MS2 predicts that Fe2Co3Ni3 (space group P-4m2) has a DOS near EF (about ±0.2 eV) of 0.505 states/eV per atom, a DOS spin polarization near EF of -42.17 % and a maximum local spin moment of 2.882 μB.

GGA-PBE gives Pr2NiB10 (space group Pbam) a cell volume per atom of 10 Å3/atom.

PBE+D3(BJ) predicts that wurtzite CdS (space group P63mc) has a cell volume per atom of 25 Å3/atom. In experiments on it, the volume is 25.12 Å³/atom (diffraction).

LDA predicts that SiH (space group P-3m1) (-2% biaxial strain parallel to (0001)) has an orientationally averaged effective hole mass (harmonic average) of 0.285 mₑ, a strain energy per atom of 6.202 meV atom⁻¹ and an avg. in-plane stress (+ = tension) of -3.134 GPa.

GGA-PBE predicts that LiPtAuGa (space group F-43m) has a DOS near EF (about ±0.2 eV) of 0.339 states/eV per atom and a Fermi-surface average of vF of 9.805 10⁵ m/s.

MACE-MPA-0 (machine-learned potential) predicts that K2GeO3 (space group C2/c) has a cell volume per atom of 20 Å3/atom.

PBE+D3(BJ) gives gray selenium (Se) (-0.75% [11-20] uniaxial strain) a cell volume per atom of 24 Å3/atom. When unstrained Se (P3121) is measured, the volume is 27.26 Å³/atom (diffraction).

PBE+U gives gadolinium nickel carbide (GdNi4C) (space group P6/mmm) a cell length a of 5.039 angstrom and a c of 6.757 angstrom.

optB88-vdW predicts that PtAu intermetallic (space group Pm-3m) has a cell volume per atom of 17 Å3/atom.

GGA-PBEsol gives Nb5C2N3 (space group R-3m) (8 GPa) a cell length a of 3.089 angstrom, a c of 38.03 angstrom, a mass density of 8.411 g/cc and an avg. NN distance rNN of 2.172 angstrom.

PET-OMAD-S (machine-learned potential) predicts that Hf4ZrN5 (space group R-3m) has a bulk modulus of 259 GPa.

HSE06@PBE gives indium gallium nitride (InGa2N3) (space group Cm) a calculated min. direct gap of 1.851 eV.

PW91 gives Zr2Ni intermetallic (space group I4/mcm) a DOS near EF (about ±0.2 eV) of 1.086 states/eV per atom.

SevenNet-l3i5+D3(BJ) (machine-learned potential) gives indium gallium oxide (InGaO3) (space group R32) (R3 ordered phase, 75% dissimilar pairs) a cell volume per atom of 11 Å3/atom. Experimentally, InGaO3 (P63/mmc) has a volume of 11.42 Å³/atom (diffraction).

PET-OMat-S (machine-learned potential) predicts that Fe3Co2 intermetallic (space group Fmmm) (+2.25% biaxial strain parallel to (001)) has a strain energy per atom of 10.25 meV atom⁻¹ and an avg. in-plane stress (+ = tension) of 6.186 GPa.

GGA-PBEsol predicts that YScAuGa intermetallic (space group P-43m) (+1.6% (001) biaxial strain, out-of-plane dimension fixed) has an avg. NN distance rNN of 2.985 angstrom, a minimum first-shell distance around Au of 2.965 angstrom and a distance from gold to the furthest atom in its first coordination sphere of 3.052 angstrom.

LDA predicts that zirconium sulfide (ZrS2) (space group P-3m1) has a cell volume per atom of 21 Å3/atom.

r²SCAN0 predicts that calcium magnesium chloride (CaMgCl4) (space group C2/m) (+2% [010] uniaxial strain) has a calculated min. direct gap of 7.530 eV.

GW (G₀W₀@PBE) gives barium calcium sulfide (BaCa2S3) (space group P-3m1) (cell parameters taken from BaSr2S3) a calculated min. direct gap of 4.278 eV.

HSE06@PBE predicts that K2SbNbO6 (space group P4/mmm) has a calculated band gap of 2.2 eV.

RPBE gives a 2D form of gallium selenide (GaSe) (cell parameters taken from GaS) an electron affinity (EA) of 3.4 eV.

GFN1-xTB (tight binding) gives MoW3S3Se5 (space group P3m1) a CBM effective mass of 1.01 mₑ.

rSCAN predicts that barium aluminum zirconium oxide (BaAl2ZrO6) (space group P4/mmm) has an orientationally averaged effective hole mass (harmonic average) of 1.879 mₑ.

PET-OMat-S (machine-learned potential) gives Cu4In3Sn intermetallic (space group Pmm2) (+1% [100] uniaxial strain) a cell volume per atom of 18 Å3/atom.